DFT results

Crystal & Space group & System & expt. & Theory & Remark & Result \\
\hline
O₃ScSi & P4₁2₁2 & - & - & DFT (r2SCAN) & - & net magnetic moment 0.00 μB per atom \\
Sc2SbSe & Pmmn & - & - & DFT (r2SCAN) & - & bulk modulus 75 GPa \\
Co₂CsF₂LiO₁₀Si₄ & C2/m & - & - & r2SCAN+U+rVV10 & the magnetic order is undecided & net magnetic moment 0.30 μB per atom \\
Nd2CuRhO6 & P21/c & - & - & DFT (r2SCAN) & 4f moments left out & net magnetic moment 0.20 μB per atom \\
Cr₃Se₂Te & Cmcm & - & - & PBEsol+DMFT at 600 K with a fixed double counting & - & magnetic ions' share of the states at the poorer edge of the gap by DMFT, taken as 0 if there is no gap or a wide band sets it 0.00 %; mean lasting moment of the Cr atoms by DMFT 4.01 μB \\
AgNbO₆SrTi & I4̄ & - & - & DFT (r2SCAN) & - & net magnetic moment 0.00 μB per atom \\
Li3NbO3 & R-3 & - & - & DFT (r2SCAN) & - & calculated band gap 0.61 eV \\
V2GaSn & F-43m & - & - & DFT (r2SCAN) & - & density 7.29 g/cm³; energy above competing phases 484 meV/atom; cohesive energy 3.59 eV/atom; states at Fermi level 0.76 per eV per atom \\
Ni₃Pd₄Ag intermetallic & P4/mmm & (103) face & - & DFT (r2SCAN) & - & work function 4.62 eV \\
B₃N₈P₃ & P31c & - & - & hybrid DFT (HSE06) & - & formation energy -0.65 eV per atom \\
Ba₂O₆PtSi & P2₁/c & - & - & DFT (r2SCAN) & - & calculated band gap 2.08 eV \\
Ba₂Cr₃Hg₆O₂₄Os₄Sc & R3̄ & - & - & r2SCAN+rVV10 & - & net magnetic moment 0.07 μB per atom \\
Rh₃V₂O₁₀ (rhodium vanadium oxide) & P2₁/c & - & - & r2SCAN+rVV10 & - & formation energy -1.61 eV per atom \\
ordered Sc₀.₂₅Ga₀.₇₅N & Pmc2₁ & - & - & DFT (r2SCAN) & - & net magnetic moment 0.00 μB per atom \\
AgBa₂O₈P₂ & C2/m & - & - & hybrid DFT (HSE06) & - & calculated least direct gap 2.29 eV \\
ZnAlN (zinc aluminum nitride) & R3m & - & - & DFT (r2SCAN) & - & formation energy -0.93 eV per atom \\
CoRh₂F₁₂ (cobalt rhodium fluoride) & R3̄ & - & - & r2SCAN+U+rVV10 & - & density 4.46 g/cm³; energy above competing phases 14 meV/atom \\
Ge3N4 & I-42m & - & - & hybrid DFT (HSE06) & - & calculated least direct gap 3.46 eV \\
ZrNb₃Fe₆Ga₂ intermetallic & P3m1 & double counting: fixed, bands: r2scan, kelvin: 600 & - & r2SCAN+DMFT at 600 K with a fixed double counting & - & magnetic ions' share of the states at the poorer edge of the gap by DMFT, taken as 0 if there is no gap or a wide band sets it 0.00 % \\
TeO3 & Fd-3m & - & TeO3 (R-3c): band gap 3.1 eV (reanalysis of a published diffuse reflectance spectrum) & GW (G₀W₀@HSE06) & - & calculated band gap 3.50 eV \\
VIrSi & Pnma & - & - & r2SCAN+rVV10 & - & density 10.78 g/cm³; cohesive energy 6.57 eV/atom; states at Fermi level 0.073 per eV per atom \\
KYSe₂ (potassium yttrium selenide) & R3̄m & - & - & r2SCAN+rVV10 & - & volume 28.5 Å³ per atom \\
O₇TiY₂ & Cmc2₁ & - & - & r2SCAN+rVV10 & - & net magnetic moment 0.00 μB per atom \\
YInTiO₅ (yttrium indium titanium oxide) & Pnma & - & - & DFT (r2SCAN) & - & formation energy -3.08 eV per atom \\